Computed values

[PBEsol] GaAlB3N5 in R3m: transverse speed of sound in a polycrystal = 6.217 km/s, elastic Debye temperature = 1035 K
[r2SCAN] BaEu4Li in P4/mmm: formation energy = 0.00 eV/atom
[HSE06] Mg2Zn3Al in R-3m: density of states within about 0.4 eV of the Fermi level = 0.286 states/eV per atom
[LDA] Au5SiSb in P4/mmm: density of states within about 0.2 eV of the Fermi level = 0.247 states/eV per atom
[PBEsol] Ta3Mn in Cmmm, keeping the W3Mn lattice: density of states within about 0.2 eV of the Fermi level = 0.848 states/eV per atom, mean Fermi velocity = 4.403 10⁵ m/s
[HSE06] Hf2AlSi2 in Immm, -0.8% biaxial strain in the (010) plane: volume = 16.5 Å³/atom
[MACE-MPA-0 (machine-learned potential)] TiS in P63/mmc, -0.8% biaxial strain in the (10-10) plane: lowest optical phonon at the zone centre (negative if imaginary) = 203.2 cm⁻¹
[r2SCAN] LaPtCu4 in F-43m: formation energy = -0.31 eV/atom
[vdW-DF-cx] Ni3InSn2 in P6/mmm: formation energy = -0.18 eV/atom
[HSE06] zinc tungsten oxide in I41/a (remark: without LO-TO splitting): highest zone-center phonon frequency = 938 cm-1; vs lab value: ZnWO4 (wolframite, P2/c): highest zone-centre phonon = 906.9 cm⁻¹ (highest Raman-active mode (Ag); infrared modes not listed, Raman spectroscopy)
[HSE06] AuAg4 in I4/m, at 2.5 GPa: volume = 17.3 Å³/atom
[GW (G0W0 from r²SCAN)] Li2YBiTe4 in P2/m: theoretical smallest direct gap = 2.243 eV
[PBEsol] Sr2Cd3O5 in Immm, keeping the Sr2Zn3O5 lattice: lowest optical phonon at the zone centre (negative if imaginary) = -315.5 cm⁻¹
[r2SCAN] CaRuZn in Imma: phonon-limited resistivity at 300 K = 35.4 μΩ cm
[PBEsol] CdN2 in P6/mmm: volume = 17.0 Å³/atom
[PBEsol] NiCuIn in Amm2: formation energy = -0.02 eV/atom
[LDA] Sr2AsCl in R-3m, under biaxial strain of +3% in the (0001) plane, other dimensions fixed (remark: without LO-TO splitting): highest zone-center phonon frequency = 156 cm-1
[r2SCAN] TiMo5Si4 in P4/mmm: volume = 14.4 Å³/atom
[PBEsol+D3] CaOCl in C2/m: formation energy = -2.46 eV/atom
[PBEsol] SrSb2SnO6 in R3, +1.5% uniaxial strain parallel to [0001]: volume = 17.2 Å³/atom
[HISS] SrHfAu2 in P4/mmm, keeping the SrHfPd2 lattice (remark: doubtful): mean Fermi velocity = 5.644 10⁵ m/s
[GFN1-xTB (tight binding)] h-boron nitride, +3.6% uniaxial strain parallel to [1-100]: volume = 9.5 Å³/atom; vs lab value: unstrained BN (P63/mmc): volume = 9.04 Å³/atom (diffraction)
[PBEsol] BaAlGaO4 in P1: mean electron effective mass = 0.40 m_e
[PET-OMat-S (machine-learned potential)] Co3PtN in Pm-3m (remark: without LO-TO splitting): highest zone-center phonon frequency = 530 cm-1
[r2SCAN] SrMg5P4 in P-3m1: elastic Debye temperature = 438.7 K
[HSEsol] NiSi in P213, on the lattice of NiGe (remark: doubtful: the average over energy may be far from the value at the Fermi level itself, and can even change the other way): density of states within about 0.2 eV of the Fermi level = 0.256 states/eV per atom
[HSE06] Ta2CrMn2Co in C2/m: density of states within about 0.4 eV of the Fermi level = 0.646 states/eV per atom, shear modulus (Hill average) = 98.66 GPa, Young's modulus (Hill average) = 263.4 GPa, highest zone-centre vibration of the computed cell = 355.0 cm⁻¹, Poisson's ratio (Hill average) = 0.335, longitudinal speed of sound in a polycrystal = 5.620 km/s
[HSE06] Ga5AsSb4 in R3m (remark: doubtful: it includes the strain energy of another functional's geometry): formation energy = -0.27 eV/atom
[HSE06] Sr2MnO3 in Immm, +0.5% uniaxial strain parallel to [010]: volume = 14.8 Å³/atom
[mTASK] BaIn2P2 in R-3m: mean electron effective mass = 0.14 m_e
[G0W0+BSE] Sr4HfGe3O12 in P-1: refractive index at 589 nm with excitons = 1.970
[mBEEF] C54 titanium disilicide in Fddd, biaxially strained by -0.8% in the (100) plane: density of states within about 0.2 eV of the Fermi level = 0.341 states/eV per atom